PET-OMAD-S (machine-learned potential) gives fcc Au a volume of 16.9 Å³/atom. Experiment gives it a volume of 16.88 Å³/atom (293 K, diffraction).